Calculated properties

CaMgW2Se8 (calcium magnesium tungsten selenide) (space group I-4, no. 82) | DFT (PBEsol) | density of states within about 0.4 eV of the Fermi energy: 0.191 states/eV per atom
TaSiC2 (space group P3m1) | DFT (r2SCAN) | density of states within about 0.4 eV of the Fermi energy: 0.341 states/eV per atom
OsRh3B8 (osmium rhodium boride) (space group Amm2, no. 38) | rev-vdW-DF2 | density of states within about 0.4 eV of the Fermi energy: 0.408 states/eV per atom
Ti5Mo2C3N4 (space group Cm, no. 8), under biaxial strain of -1.5% in the (001) plane | DFT (PBE) | density of states within about 0.4 eV of the Fermi energy: 0.396 states/eV per atom
AgSe (silver selenide) (space group C2/c, no. 15) | PBE+D3(BJ) | density of states within about 0.4 eV of the Fermi energy: 0.374 states/eV per atom
Ta3AlC2 MAX phase, under biaxial strain of +1.2% in the (0001) plane | DFT (PBEsol) | density of states within about 0.4 eV of the Fermi energy: 0.230 states/eV per atom | strain energy per atom: 5.693 meV/atom | avg. in-plane stress (+ = tension): 5.654 GPa
In (indium metal) (space group I-43m, no. 217) | DFT (PBE) (remark: doubtful) | density of states within about 0.4 eV of the Fermi energy: 0.462 states/eV per atom
Au-Ag-In compound AuAg9In2 (space group Cmmm, no. 65), +2.4% biaxial strain in (001), no Poisson relaxation | DFT (PBE) | density of states within about 0.4 eV of the Fermi energy: 0.307 states/eV per atom | avg. in-plane stress (+ = tension): 3.666 GPa
Nb2MoVSe8 (niobium molybdenum vanadium selenide) (space group Pm, no. 6) | DFT (PBEsol) (remark: doubtful) | density of states within about 0.4 eV of the Fermi energy: 0.717 states/eV per atom
NbWMoC3 (niobium tungsten molybdenum carbide) (space group P3m1, no. 156) | DFT (r2SCAN) | density of states within about 0.4 eV of the Fermi energy: 0.360 states/eV per atom
Ti7NiSi8 (space group Pm), +1.2% biaxial strain in the (001) plane | DFT (r2SCAN) | density of states within about 0.4 eV of the Fermi energy: 0.573 states/eV per atom | strain energy per atom: 3.108 meV/atom | avg. in-plane stress (+ = tension): 2.602 GPa
nickel(II) aluminate spinel | DFT (PBEsol) (remark: doubtful) | density of states within about 0.4 eV of the Fermi energy: 0.415 states/eV per atom | spin polarization P close to the Fermi level: -99.87 %
Fe2Si5 (iron silicide) (space group P4/mmm, no. 123) | PBE+D2 | density of states within about 0.4 eV of the Fermi energy: 0.387 states/eV per atom
MoCr3O8 (molybdenum chromium oxide) (space group P2/m, no. 10), -1.6% axial strain in the [001] direction | DFT (PBEsol) | density of states within about 0.4 eV of the Fermi energy: 0.356 states/eV per atom | spin polarization P close to the Fermi level: 55.86 % | maximum atom-resolved spin moment: 2.301 μB | strain energy per atom: 1.353 meV/atom | σ (uniaxial, tension positive): -2.543 GPa
Ta5NbV2C8 (tantalum niobium vanadium carbide) (space group P2/m, no. 10) | DFT (r2SCAN) | density of states within about 0.4 eV of the Fermi energy: 0.371 states/eV per atom
Au-Cu-Bi compound AuCu2Bi3 (space group P-3m1, no. 164) | PW91 | density of states within about 0.4 eV of the Fermi energy: 0.459 states/eV per atom
Au2CuGe3 (space group P-3m1), +1.5% biaxial strain in the (0001) plane | DFT (PBE) | density of states within about 0.4 eV of the Fermi energy: 0.369 states/eV per atom | strain energy per atom: 3.288 meV/atom | avg. in-plane stress (+ = tension): 1.984 GPa
HfTi4Se10 (hafnium titanium selenide) (space group P-3m1, no. 164), under biaxial strain of +1.6% in the (0001) plane | DFT (LDA) (remark: doubtful: the average over energy may be far from the value at the Fermi level itself, and can even change the other way) | density of states within about 0.4 eV of the Fermi energy: 0.321 states/eV per atom
ZrTiGe2S8 (space group Immm, no. 71) | DFT (PBE) | density of states within about 0.4 eV of the Fermi energy: 0.216 states/eV per atom
Pd2Se3S (space group P21, no. 4), [010] axis strained by +1%, remaining dimensions unchanged | DFT (LDA) (remark: doubtful) | density of states within about 0.4 eV of the Fermi energy: 0.253 states/eV per atom
NiHgF3 (nickel mercury fluoride) (space group Pm-3m, no. 221), FM | SCAN | density of states within about 0.4 eV of the Fermi energy: 0.338 states/eV per atom | spin polarization P close to the Fermi level: -2.42 % | maximum atom-resolved spin moment: 1.805 μB
K2Sr8Si3S5 (space group Fmm2, no. 42), pressure: 0.5 GPa | DFT (PBE) (remark: doubtful: the average over energy may be far from the value at the Fermi level itself, and can even change the other way) | density of states within about 0.4 eV of the Fermi energy: 0.470 states/eV per atom
L21 MnPd2Sb | TPSS | density of states within about 0.4 eV of the Fermi energy: 0.432 states/eV per atom | spin polarization P close to the Fermi level: -9.13 % | maximum atom-resolved spin moment: 4.006 μB [experiment: ordered moment = 4.4 μB (for Mn, magnetic and neutron diffraction study)]
NbTi3O8 (space group C222) | DFT (r2SCAN) (remark: doubtful) | density of states within about 0.4 eV of the Fermi energy: 0.304 states/eV per atom | spin polarization P close to the Fermi level: 50.98 %